DFT results

* C$_2$Hf$_8$N$_8$Ra (P2/m): r2SCAN volume per atom 14.0 Å³ per atom
* LiS$_6$Se$_2$TaW$_3$ (P6$_3$/mmc): r2SCAN volume per atom 18.8 Å³ per atom
* La$_4$O$_{16}$SiV$_3$ (C2): r2SCAN+U volume per atom 15.0 Å³ per atom
* sodium aluminum selenide (NaAlSe$_2$) (I$\bar{4}$2d): r2SCAN volume per atom 26.1 Å³ per atom; vs experimental value: NaAlSe2 (C2/c): volume = 24.88 Å³/atom (diffraction)
* rock-salt GeS (Fm-3m): r2SCAN+rVV10 volume per atom 19.4 Å³ per atom; vs experimental value: GeS (Pnma): volume = 20.54 Å³/atom (diffraction)
* intermetallic TiNbWPb (I4/mmm): r2SCAN volume per atom 19.9 Å³ per atom
* Lu2Te3 (C2/m): r2SCAN+D4 volume per atom 33.1 Å³ per atom
* Al$_2$BaPtRu$_3$Zr$_2$ (P4/nmm): r2SCAN volume per atom 19.7 Å³ per atom
* O$_{11}$Rb$_2$Sb$_4$ (C2/m): r2SCAN volume per atom 15.8 Å³ per atom; vs experimental value: volume = 15.59 Å³/atom (120 K, diffraction)
* strontium hafnium vanadium oxide (Sr$_4$HfV$_3$O$_{12}$) (Im$\bar{3}$m): r2SCAN+U volume per atom 12.0 Å³ per atom
* sodium aluminum selenide (Na$_{15}$Al$_{17}$Se$_{32}$) (P1): r2SCAN volume per atom 25.8 Å³ per atom
* Bi$_5$Cl$_5$Mo$_2$O$_{11}$ (P$\bar{1}$): r2SCAN+D4 volume per atom 17.0 Å³ per atom
* La6WN8 (Fm-3m): r2SCAN volume per atom 17.8 Å³ per atom
* Tl4PbTe3 (I4/mcm): r2SCAN+rVV10 volume per atom 32.3 Å³ per atom; vs experimental value: volume = 31.96 Å³/atom (diffraction)
* lutetium disilicate (P4$_1$2$_1$2): r2SCAN volume per atom 11.7 Å³ per atom; vs experimental value: volume = 11.70 Å³/atom (293 K, diffraction)
* iron aluminum boride (Fe$_7$AlB$_6$) (Pmma): r2SCAN volume per atom 8.8 Å³ per atom